{"formula": "La3ScO6", "sg": "P3m1", "xc": "GGA-PBEsol", "average volume per atom [A^3/atom]": 15}
{"formula": "SnSe2", "case": "sheet", "xc": "r²SCAN", "ionization potential [eV]": 6.4}
{"formula": "BaSi2", "sg": "P6/mmm", "case": "at 1 GPa", "xc": "GGA-PBE", "remark": "without LO-TO splitting", "highest Γ-point phonon frequency [cm⁻¹]": 419, "measured": "BaSi2 (orthorhombic, Pnma): highest zone-centre phonon 486 cm⁻¹ (film, Raman microscopy)"}
{"formula": "TiSi3C4", "sg": "P3m1", "xc": "PET-OMAD-S (machine-learned potential)", "arithmetic mean of the Voigt and Reuss shear moduli [GPa]": 110.2, "VRH-averaged elastic modulus E [GPa]": 278.1, "elastic stiffness coefficient c11 [GPa]": 393.0, "elastic stiffness coefficient c12 [GPa]": 103.5, "elastic stiffness coefficient c13 [GPa]": 89.00, "elastic stiffness coefficient c33 [GPa]": 406.1}
{"formula": "MgPb3", "sg": "Pm-3m", "xc": "GGA-PBEsol", "theoretical density [g/cc]": 9.594, "average nearest-neighbor distance [Å]": 3.406, "lattice parameter a [Å]": 4.817, "average of the 12 shortest interatomic distances from the Pb site [Å]": 3.406}
{"formula": "ordered Ge0.5Si0.5C", "sg": "P3m1", "xc": "HSE06@PBE", "calculated direct band gap [eV]": 4.103}
{"formula": "CoPtNi2", "sg": "R-3m", "xc": "PET-OMat-S (machine-learned potential)", "frequency of the lowest Γ-point optical mode (negative values denote imaginary frequencies) [cm⁻¹]": 73.75}
{"formula": "ordered Ba0.5Sr0.5ZrO3", "sg": "Amm2", "case": "(001)-plane biaxial strain: +1%", "xc": "GGA-PBEsol", "lattice parameter a [Å]": 8.401, "lattice parameter b [Å]": 5.942, "lattice parameter c [Å]": 5.853, "theoretical density [g/cc]": 5.721, "average nearest-neighbor distance [Å]": 2.223, "shortest bond length from O to its first coordination sphere [Å]": 2.068}
{"formula": "CoSbO4", "sg": "I-4m2", "case": "(100)-plane biaxial strain: +0.8%", "xc": "GGA-PBE", "lattice parameter c [Å]": 9.415, "theoretical density [g/cc]": 5.594, "average nearest-neighbor distance [Å]": 1.947, "shortest bond length from Co to its first coordination sphere [Å]": 1.900, "maximum distance from Co to its first-shell neighbors [Å]": 2.006, "(100) out-of-plane strain [%]": -0.352}
{"formula": "NaBiTe2", "sg": "I41/amd", "case": "under +2.25% shear between [110] and [001]", "xc": "r²SCAN", "remark": "doubtful: the cells may differ in a second way, such as a distortion that only some of them made, so their differences needn't come from the stated change", "average nearest-neighbor distance [Å]": 3.017, "shortest bond length from Na to its first coordination sphere [Å]": 3.145, "maximum distance from Na to its first-shell neighbors [Å]": 3.374}
{"formula": "copper germanide", "sg": "P-6m2", "case": "(0001)-plane biaxial strain: -1.5%", "xc": "GGA-PBE", "remark": "doubtful", "elastic strain energy [meV per atom]": 3.811}
{"formula": "tantalum diselenide", "sg": "Pa-3", "xc": "optB88-vdW", "enthalpy of formation [eV/atom]": -0.4}
{"formula": "Ga5AlP6", "sg": "R3", "xc": "HSE06@PBE", "calculated direct band gap [eV]": 2.275}
{"formula": "La2TeO6", "sg": "R-3", "xc": "MACE-MPA-0 (machine-learned potential)", "average volume per atom [A^3/atom]": 15}
{"formula": "B2NP", "sg": "Cm", "case": "(001)-plane biaxial strain: +1.5%", "xc": "GGA-PBEsol", "hole effective mass m_h* harmonically averaged over directions [m0]": 0.396, "elastic strain energy [meV per atom]": 5.954, "⟨σ_∥⟩ (tension positive) [GPa]": 7.470}
{"formula": "AgCu", "sg": "P4/mmm", "case": "-3% uniaxial strain along [001]", "xc": "MS2", "average volume per atom [A^3/atom]": 14}
{"formula": "MoAg", "sg": "Cmmm", "xc": "MACE-MPA-0 (machine-learned potential)", "remark": "without LO-TO splitting", "highest Γ-point phonon frequency [cm⁻¹]": 173}
{"formula": "In2B3N5", "sg": "Fmm2", "case": "at p = 0.5 GPa", "xc": "vdW-DF-cx", "remark": "doubtful", "hole effective mass m_h* harmonically averaged over directions [m0]": 1.062}
{"formula": "BaCu2SnSe4", "sg": "Ama2", "xc": "GGA-PBE", "average volume per atom [A^3/atom]": 27, "measured": "volume 26.37 Å³/atom (298 K, diffraction)"}
{"formula": "Al3AsSb2", "sg": "P-4m2", "xc": "GGA-PBE", "average volume per atom [A^3/atom]": 28}
{"formula": "LiAgCSe3", "sg": "Cc", "case": "at p = 1.5 GPa", "xc": "GGA-PBEsol", "calculated direct band gap [eV]": 1.235}
{"formula": "ScGaO3", "sg": "P63cm", "xc": "GGA-PBEsol", "enthalpy of formation [eV/atom]": -2.8}
{"formula": "6H-SiC", "sg": "P63mc", "case": "started as P63mc", "xc": "LDA", "calculated direct band gap [eV]": 3.155, "measured": "SiC (cubic, F-43m): smallest direct gap 6.0 eV (300 K)"}
{"formula": "L12 TaRh3", "xc": "GGA-PBEsol", "frequency of the lowest Γ-point optical mode (negative values denote imaginary frequencies) [cm⁻¹]": 132.0}